With HLE16, we obtain for Zn2Cd2Be3Se7 in R3m a me* of 0.25 m₀.
With MACE-MPA-0 (machine-learned potential), we obtain for TiHfN2O in I4mm a wavenumber of the lowest-lying optical phonon at the Brillouin zone centre (negative if imaginary) of 153.8 cm^-1.
Calculations on Cd5MgS4Se2 in Cm with DFT-PBEsol yield a wavenumber of the lowest-lying optical phonon at the Brillouin zone centre (negative if imaginary) of 36.46 cm^-1.
Calculations on Pt4HfSe9Te in P3m1 with HSE06+D3(BJ) yield a DOS near EF (about ±0.4 eV) of 0.141 states/eV per atom.
Calculations on MnSeF in P3m1 (+0.75% shear deformation between [11-20] and [1-100]) with rVV10 yield a net magnetic moment μ of 1.33 Bohr magnetons per atom.
Calculations on ordered Pt3Si0.5Ge1.5 in C2/m (uniaxial strain ∥ [100]: +1.6%, transverse dimensions constant) with PET-OMAD-S (machine-learned potential) yield a wavenumber of the lowest-lying optical phonon at the Brillouin zone centre (negative if imaginary) of 52.41 cm^-1.
Calculations on MgCaO2 in P3_121 with rigid-ion Morse (force field) (remark: without LO-TO splitting) yield a maximum zone-center phonon frequency (no LO-TO splitting) of 657 cm^-1.
With DFT-PBEsol, we obtain for Hf2N in P4_2/mnm a DOS near EF (about ±0.4 eV) of 0.420 states/eV per atom and an ω_max(Γ) of the simulation cell of 572.1 cm^-1.
With HSE06+D3, we obtain for SeTe2 in P1 a cell volume per atom of 32.5 Å^3/atom.
With DFT-PBEsol, we obtain for Ga3CuSc2 in P3m1 a K0 of 96 GPa.
With DFT-PBEsol, we obtain for Ga2Se2Te in I4_1md (-1.5% biaxial strain parallel to (110)) (remark: without LO-TO splitting) a maximum zone-center phonon frequency (no LO-TO splitting) of 292 cm^-1.
With WC, we obtain for Ni2PtMo in I4/mmm (remark: doubtful: it includes the strain energy of another functional's geometry) an E − E(I-4m2) of 54.43 meV atom⁻¹.
With GFN1-xTB (tight binding), we obtain for AlP3 in R-3m a modulus of rigidity (Hill average) of 55.02 GPa, a Young's modulus E in the Hill approximation of 135.9 GPa, a C11 of 176.1 GPa, a C12 of 52.33 GPa, a C13 of 50.53 GPa and a C33 of 121.2 GPa.
Calculations on Lu2Si2Se7 in C2/m with DFT-r2SCAN yield a wavenumber of the lowest-lying optical phonon at the Brillouin zone centre (negative if imaginary) of -126.0 cm^-1, an orientationally averaged electronic relative permittivity εr,∞ of 7.014 and a polarization-averaged long-wavelength refractive index of 2.648.
Calculations on Cu4NiZr in F-43m with DFT-r2SCAN yield a wavenumber of the lowest-lying optical phonon at the Brillouin zone centre (negative if imaginary) of 99.23 cm^-1.
With r2SCAN+D3(BJ), we obtain for Hf2SnS4TeSe in Cm (+3.38% shear strain between [100] and [010]) (remark: without LO-TO splitting) a maximum zone-center phonon frequency (no LO-TO splitting) of 319 cm^-1.
With DFT-PBEsol, we obtain for TlYSe2 in P6_3/mmc a K0 of 45 GPa.
With r2SCAN+D3(BJ), we obtain for SnMgP2O8 in C2/m (-1.5% biaxial strain parallel to (100)) an orientationally averaged electronic relative permittivity εr,∞ of 2.894 and a polarization-averaged long-wavelength refractive index of 1.701.
Calculations on SnMgPb2Te4 in R3m (+1% biaxial strain parallel to (11-20)) with CHGNet 0.3.0 (machine-learned potential) yield an elastic strain energy of -0.796 meV atom⁻¹ and a half-trace of the in-plane stress tensor (compression negative) of -0.040 GPa.
With vdW-DF3-opt1, we obtain for AlGa2N3 in P3m1 (uniaxial strain ∥ [0001]: +3%, transverse dimensions constant) a calculated band gap of 1.95 eV. When AlGa2N3 (alloy, P63mc) is measured, the band gap is 4.09 eV (film, photoluminescence peak).
With DFT-r2SCAN, we obtain for Co3TaTi4 in P4/mmm a cell volume per atom of 14.0 Å^3/atom.
Calculations on Ga2AlNAs2 in Imm2 with PET-MAD-S 1.6 (machine-learned potential) (remark: without LO-TO splitting) yield a maximum zone-center phonon frequency (no LO-TO splitting) of 485 cm^-1.
With DFT-r2SCAN, we obtain for CoVSi in F-43m a cell volume per atom of 13.0 Å^3/atom. As measured, CoVSi (Pnma) has a volume of 12.23 Å³/atom (293 K, diffraction).
With PET-OMat-S (machine-learned potential), we obtain for MoRhNi in P63/mmc (on the lattice of TaRhNi) a wavenumber of the lowest-lying optical phonon at the Brillouin zone centre (negative if imaginary) of -62.43 cm^-1.
With DFT-r2SCAN, we obtain for RhGdH6 in R-3m a net magnetic moment μ of 0.88 Bohr magnetons per atom.
With DFT-PBEsol, we obtain for half-Heusler IrZrAs in F-43m a wavenumber of the lowest-lying optical phonon at the Brillouin zone centre (negative if imaginary) of 175.3 cm^-1, a lattice thermal conductivity at 300 K, averaged over x, y and z of 13.35 W m-1 K-1 and a Tr(κL)/3 at 300 K with zero isotopic mass variance of 13.66 W m-1 K-1.
With DFT-PBEsol, we obtain for Ti2Pt2GeSi in R3m (-1.5% uniaxial strain along [0001]) an elastic strain energy of 2.881 meV atom⁻¹ and a stress along the uniaxial loading direction (positive for tension) of -3.550 GPa.
Calculations on RhRuCaP2 in I-4m2 with LAK yield a DOS near EF (about ±0.2 eV) of 0.374 states/eV per atom.
Calculations on Sn3CdZnO8 in Cm with SOGGA yield a calculated band gap of 1.26 eV.
Calculations on RhMoTa6 in Cmmm with DFT-HSE06 yield a formation energy from the elements of -0.24 eV/atom.
Calculations on CsCu2BiCl6 in R-3 (-1% uniaxial strain along [0001]) with DFT-r2SCAN yield a cell volume per atom of 33.2 Å^3/atom.
With DFT-r2SCAN, we obtain for CdAu2Sr in R-3m (using the SrAu2In cell parameters) a room-temperature resistivity of 12.7 micro-ohm cm.